First-principles data

* VAl in Pmma: LDA (remark: doubtful: it includes the strain energy of another functional's geometry) formation energy from the elements -0.2 eV/atom
* VW₂NbSi₈ in P4/mmm: LDA formation energy from the elements -0.5 eV/atom
* Hf₃TiC₄ in P4/mmm: SCAN formation energy from the elements -1.1 eV/atom
* LaEr₂In in P4/mmm: PBEsol (remark: doubtful: the run may have ended in a false, metastable or unconverged electronic or spin state) formation energy from the elements -0.3 eV/atom
* Sn₂Ge₇Si in Cm: MACE-MPA-0 (machine-learned potential) formation energy from the elements 0.0 eV/atom
* V₃Pd₄ in P6/mmm: PBEsol formation energy from the elements -0.2 eV/atom
* Hf2ZrVZn2Ga2 in C222: r2SCAN formation energy from the elements -0.3 eV/atom
* Ni₂In₃ in P3̄m1: HSE06 formation energy from the elements -0.3 eV/atom; vs measured: formation enthalpy -103.6 kJ/mol (298.15 K, experimental value quoted from Schmid)
* Hg₅S₄Se in Cm: vdW-DF3-opt2 (remark: doubtful: it includes the strain energy of another functional's geometry) formation energy from the elements -0.2 eV/atom
* Ta2W4Mo in R-3m: optPBE-vdW formation energy from the elements -0.1 eV/atom
* BaPbWO₆ in P312: r2SCAN+rVV10 formation energy from the elements -2.1 eV/atom
* KTlH₂Cl₄ in I422: LDA formation energy from the elements -1.2 eV/atom
* LaAuCdSb₂ in P3m1: rVV10 formation energy from the elements -0.6 eV/atom
* YAgP in P-6m2: PBEsol formation energy from the elements -0.8 eV/atom
* Rb₂CdO₂ in I4/mmm: r2SCAN formation energy from the elements -1.2 eV/atom
* SnGe₂As₃ in Cm: r2SCAN+D3(BJ) formation energy from the elements 0.0 eV/atom
* CaNiSn in P4/nmm: LDA formation energy from the elements -0.5 eV/atom
* Cd₃Cu₂ZnO₆ in C2: HSE06 formation energy from the elements -0.8 eV/atom
* RhCu₂Al in P4mm: r2SCAN formation energy from the elements -0.4 eV/atom
* Ba3ZnN2O in P4/mmm: WC formation energy from the elements -1.1 eV/atom
* Sc₆Ni₂PdZn₃ in Cmmm: MACE-MPA-0 (machine-learned potential) formation energy from the elements -0.5 eV/atom
* RuCoNiAl₃ in P4mm: PBEsol formation energy from the elements -0.6 eV/atom
* Ba₂AlIn₃Se₄Te₄ in Pm: PBEsol formation energy from the elements -0.9 eV/atom
* ZrVSb in I4/mmm: r2SCAN+SOC formation energy from the elements -0.5 eV/atom